We ran GGA-PBEsol on monoclinic Zn₃Mg₃Hg₄S₄Te₆ in Pm, #6 and found that its average distance between Zn and its 4 nearest neighbours is 2.588 Å and its average distance between Mg and its 4 nearest neighbours is 2.709 Å. When monoclinic Ga₂In₂P₃As in Cm, #8 is calculated with GFN1-xTB (tight binding), the mean atomic volume is 24.2 Å³ per atom. We ran PET-OMAD-S (machine-learned potential) on the (100) surface of orthorhombic Al₃P₂As in Pmn2₁, #31 (slab thickness = 9.9 Å) and found that its specific surface energy is 0.93 J/m². We ran GGA-PBE on Ta-site Zr in trigonal Co₄NbTa in P-3m1, #164 (dopant: Zr, 16.7%) and found that its lattice parameter a is 4.780 Å, its cell parameter along the c axis is 7.746 Å, its mean dopant-site bond length (CN = 16) is 2.852 Å and its volume change per atom is 0.776 %. We ran GGA-PBE on orthorhombic MoWO₆ in Pmn2₁, #31 and found that its hole effective mass (harmonic mean over directions) is 1.795 m_e. We ran PET-OMat-S (machine-learned potential) on W3GeSi5 in Fmm2 and found that its Voigt–Reuss–Hill shear modulus is 151.4 GPa and its Hill-averaged Young's modulus is 365.2 GPa. We ran GGA-PBE on the (100) surface of tetragonal GaRbF₄ in I-4m2, #119 (slab thickness = 3.7 Å) (remark: doubtful: it includes the strain energy of another functional's geometry) and found that its specific surface energy is 0.18 J/m². When fluoroperovskite CaCsF₃ is calculated with HSE06@PBE, the calculated Eg is 9.03 eV. We ran GGA-PBE on tetragonal Ca₂BaNSb in P4/mmm, #123 and found that its formation energy from the elements is -0.92 eV/atom. When LaYTaNbO8 in P2 is calculated with MACE-MPA-0 (machine-learned potential), the bulk modulus B is 137 GPa. We ran LDA on an atomically thin sheet of monoclinic ReMoS₄ in Cm, #8 (1 monolayer) and found that its density of states within about 0.2 eV of the Fermi energy is 0.503 states/eV per atom. We ran PBEsol+D3(BJ) on the (10-10) surface of cinnabar HgTe (slab thickness = 9.6 Å) (remark: doubtful: it includes the strain energy of another functional's geometry) and found that its specific surface energy is 0.68 J/m². When tetragonal AgLiO in P-42m, #111 is calculated with HSE06+D4, the calculated largest Eg near the Fermi energy is 1.961 eV and the calculated energy separation between the highest filled and lowest empty states is 1.961 eV. When a neutral Cl-on-Br antisite in Au2ClBr in I41md (under -2.4% of biaxial strain in the (001) plane, 32-atom cell) is calculated with GGA-PBE, the mean radial displacement of the defect's first coordination shell (positive outward) is -0.052 Å and the maximum change in position of a host atom is 0.067 Å. When monoclinic TiWHf₂C₄ in C2/m, #12 is calculated with MACE-MPA-0 (machine-learned potential), the mean atomic volume is 11.3 Å³ per atom. When HfSn2GeO8 in Cmm2 is calculated with LDA, the lattice parameter a is 6.578 Å, the unit-cell edge length b is 6.610 Å and the cell parameter along the c axis is 6.229 Å. When In-site Cd in beta-InSe (-4.5% biaxial strain in the (0001) plane, 1/16 doping) is calculated with r2SCAN+rVV10 (remark: doubtful: the moment doesn't fit the electron count, so bands are partly filled on this k-mesh), the calculated largest Eg near the Fermi energy is 1.319 eV and the calculated energy separation between the highest filled and lowest empty states is 0.000 eV. Experiment gives undoped InSe (P63/mmc) a band gap of 1.34 eV (single crystal, 17 K, optical absorption edge). When As-site Sn in hexagonal Tl₃AsO₄ in P6₃, #173 (1 out of 4) is calculated with GGA-PBE, the lattice parameter a is 9.175 Å, the cell parameter along the c axis is 5.414 Å, the mean dopant-site bond length (CN = 4) is 1.984 Å and the volume change per atom is 2.187 %. When Ge substituting for As in SrMn2As2 in P-3m1 (1 in 12) is calculated with GGA-PBEsol (remark: not the ground state), the density of states within about 0.4 eV of the Fermi energy is 0.800 states/eV per atom, the spin polarisation of the electronic states near the Fermi level is -9.56 %, the net spin magnetic moment per cell is 27.98 μ_B and the largest local spin magnetic moment μ_spin is 2.583 μ_B. When an atomically thin sheet of rhombohedral Bi₂Se₃ in R-3m, #166 (3L) is calculated with PBEsol+D3, the electron affinity χ is 4.98 eV. We ran GGA-PBE on MnO2 in P42nm and found that its calculated largest Eg near the Fermi energy is 0.439 eV and its calculated energy separation between the highest filled and lowest empty states is 0.439 eV. Measurements on MnO2 (β, P42/mnm) find a band gap of 0.26 eV. When Hf-site Y in orthorhombic Zr₃HfC₄ in Cmmm, #65 (-2.4% biaxial strain in the (110) plane, 1/4 doping) is calculated with PET-OMat-S (machine-learned potential), the ΔE_sub is 2.28 eV. When Ga-site Pb in monoclinic GaInSc₂N₄ in P2₁/m, #11 (1 out of 4) is calculated with LDA, the calculated largest Eg near the Fermi energy is 0.738 eV and the calculated energy separation between the highest filled and lowest empty states is 0.000 eV. We ran HSE on the (110) surface of zinc-blende GaSb in F-43m (13.2 Å film) and found that its calculated Eg^dir is 1.142 eV. In the lab, bulk GaSb (sphalerite, F-43m) shows a band gap of 0.68 eV (298 K).